PBEsol gives monoclinic Co3Sc2F15 (space group C2/m) a calculated band gap of 0.00 eV.

r2SCAN gives rhombohedral BaCo(CO3)2 (space group R-3m) a theoretical density of 4.30 g/cc, an energy relative to competing phases of 29 meV/atom and an E_coh per atom of 5.79 eV atom⁻¹.

r2SCAN+U+rVV10 gives rhombohedral AgFeCl6 (space group R3) a ΔEf of -0.67 eV atom⁻¹.

r2SCAN predicts that monoclinic Li2MgTiO4 (space group Pc) has a V/N of 11.2 Å³ per atom.

r2SCAN predicts that CrFeP2 (space group Pmn21) has a theoretical density of 5.71 g/cc, an energy relative to competing phases of 55 meV/atom, an E_coh per atom of 4.19 eV atom⁻¹ and a N(EF) of 0.33 per eV per atom.

r2SCAN gives HfOsB (space group P-62m) a ΔEf of -0.76 eV atom⁻¹.

a study of an altermagnet's splitting in HSE06 (with r2SCAN's k-mesh correction) predicts that orthorhombic Sr2NiH5 (space group Pmn2_1) (remark: from a coarse k-mesh) has a HSE06 mean altermagnetic band splitting of 0.050 eV.

an independent-particle absorption spectrum (r2SCAN, shifted to HSE06's gap) predicts that tetragonal EuSO4 (space group I4_1/a) (gap: HSE06, wavelength: 589, thickness: 500) has a constringence of 41.9.

r2SCAN predicts that cubic ScRu2Al (space group Fm-3m) has a ΔEf of -0.60 eV atom⁻¹.

r2SCAN gives KV3Te3 (space group P-1) a V/N of 26.9 Å³ per atom.

HSEsol predicts that NaBeP (space group P-6m2) has a calculated lowest direct bandgap of 2.27 eV, a theoretical density of 2.04 g/cc and an energy relative to competing phases of 22 meV/atom.

r2SCAN+D4 gives triclinic S2O3Cl4 (space group P1) a theoretical density of 2.18 g/cc.

r2SCAN+U+rVV10 predicts that rhombohedral NiCrO3 (space group R3c) has a V/N of 9.4 Å³ per atom.

r2SCAN+U fit to orders, mean field gives tetragonal Cs3Co3FeO8 (space group P-4) (transition: Curie) a TC^MFA (total-energy mapping) of 1648 K.

r2SCAN gives tetragonal Cs2MgSiO4 (space group I-4) a net magnetic moment μ of 0.00 μB/atom.

HSE06 predicts that α-UO3 (space group P-3m1) has a V/N of 12.5 Å³ per atom. As measured, UO3 (Pm-3m) has a volume of 18.06 Å³/atom (diffraction).

r2SCAN+rVV10 predicts that Cs2NaVCl6 (space group Fm-3m) has a V/N of 26.9 Å³ per atom. As measured, it has a volume of 27.72 Å³/atom (296 K, diffraction).

PBE predicts that tetragonal Gd2MgCu2 (space group P4/mbm) has a bulk elastic modulus of 58 GPa.

r2SCAN predicts that hexagonal Sc2Al (space group P6_3/mmc) has a V/N of 21.3 Å³ per atom.

rev-vdW-DF2 gives monoclinic LiAsSe2 (space group Cc) a theoretical density of 4.63 g/cc and an energy relative to competing phases of -14 meV/atom.

r2SCAN gives orthorhombic SrNiIr (space group Imma) a theoretical density of 10.50 g/cc, an energy relative to competing phases of 0 meV/atom, an E_coh per atom of 4.71 eV atom⁻¹ and a N(EF) of 0.58 per eV per atom.

r2SCAN+U predicts that triclinic Ag2MnV2O8 (space group P1) has a ΔEf of -1.74 eV atom⁻¹.

HSE06 predicts that monoclinic K2CoO3 (space group C2/m) has a ΔEf of -1.30 eV atom⁻¹.

r2SCAN gives Mn3O2(SO4)2 (space group P21/c) a net magnetic moment μ of 0.00 μB/atom.

r2SCAN+D4 predicts that rhombohedral (S6)2(SCl3)(AsCl6) (space group R3) has a net magnetic moment μ of 0.00 μB/atom.

r2SCAN gives orthorhombic Ag2MgFe2S5 (space group Cmc2_1) a V/N of 21.2 Å³ per atom.

r2SCAN+rVV10 fit to orders predicts that orthorhombic Cs2CrI4 (space group Cmce) has a magnon bandwidth W from a fit to the energies of magnetic configurations of 175 meV and a Weiss temperature θ from a fit to spin-configuration energies of 675 K.

r2SCAN+rVV10 gives monoclinic Rb2K2Al3F13 (space group P2/m) a net magnetic moment μ of 0.00 μB/atom.

r2SCAN+rVV10 predicts that hexagonal MoKrI3 (space group P-6m2) has a ΔEf of -0.32 eV atom⁻¹.

r2SCAN predicts that Nb2NiOs5 (space group Pmmn) has a ΔEf of -0.07 eV atom⁻¹.

a learned potential, which relaxed it where DFT didn't predicts that tetragonal Ti3N4 (space group I4/mmm) has a MLIP-relaxed volume of 10.16 Å³ per atom, a MLIP formation energy of the MLIP-relaxed structure of -1.295 eV atom⁻¹ and an energy relative to competing phases after MLIP-only relaxation of 250 meV/atom.

r2SCAN+U gives monoclinic Rb4Cr2I7Br2 (space group Pm) a ΔEf of -1.23 eV atom⁻¹.